First-principles data

Formula  Symmetry  Case  experimental value  Functional  Remark  ΔE_f [eV per atom]
BAl2InSb2As2  Amm2  -  -  DFT-r2SCAN  -  -0.05
MoSeTe  P6₃mc  sheet, 1-layer slab  -  PET-OMAD-S (machine-learned potential)  doubtful: it includes the strain energy of another functional's geometry  -0.43
SSeW  Cm  sheet, 1-layer slab  -  MACE-MPA-0+D3(BJ) (machine-learned potential)  -  -0.66
HfSi₈Ti₃W₃Zr  Pmm2  -  -  PET-MAD-S 1.6 (machine-learned potential)  doubtful: it relaxed to a cell whose proportions differ from the given one's by over 8%  -0.29
NiOS  R3m  -  -  DFT (LDA)  -  -0.56
PbSSeSn  Pmm2  -  -  DFT-PBE  -  -0.48
BiSbTe3  P2/m  sheet, 1 layer  -  optB88-vdW  doubtful: it includes the strain energy of another functional's geometry  -0.09
zinc-blende FeN  F4̄3m  -  -  DFT-r2SCAN  -  -0.02
C₅Ge₃Si₆Sn₂  Imm2  -  -  DFT-PBEsol  doubtful: it includes the strain energy of another functional's geometry  0.56
zinc-blende CdS  -  -  formation enthalpy = -148 kJ/mol (give or take 0.022, at 298 K, by oxide melt solution calorimetry)  MACE-MPA-0 (machine-learned potential)  -  -0.65
N₄Sn₃  P31c  -  -  DFT-PBE  doubtful: it includes the strain energy of another functional's geometry  0.36
ordered Sn₀.₈₇₅Si₀.₁₂₅  P4̄3m  -  -  PET-OMat-S (machine-learned potential)  -  0.07